DFT results

With PBE+D3(BJ), we obtain for monoclinic InVP₂Cl₂ in Pm an E_form of -0.51 eV atom⁻¹.

With RPBE, we obtain for tetragonal Hf₂TiN₃ in I4/mmm (remark: doubtful: it includes the strain energy of another functional's geometry) an E_form of -1.53 eV atom⁻¹.

With DFT-PBEsol, we obtain for monoclinic Zr₂GeSiO₈ in C2 an E_form of -2.77 eV atom⁻¹.

Calculations on HfVSSe3 in P3m1 with PBE+D3(BJ) yield an E_form of -1.06 eV atom⁻¹.

Calculations on orthorhombic FeNbO₄ in Cmmm with DFT-PBE (remark: not the ground state; doubtful: it includes the strain energy of another functional's geometry) yield an E_form of -2.02 eV atom⁻¹.

With MACE-MPA-0 (machine-learned potential), we obtain for full-Heusler TaRu₂Al an E_form of -0.73 eV atom⁻¹.

Calculations on trigonal CoCu in P3̄m1 with MACE-MPA-0 (machine-learned potential) yield an E_form of 0.06 eV atom⁻¹.

Calculations on orthorhombic PbTe in Cmcm with DFT-PBEsol yield an E_form of -0.33 eV atom⁻¹. When PbTe (Fm-3m) is measured, the formation enthalpy is -70.6 kJ/mol (at 298 K).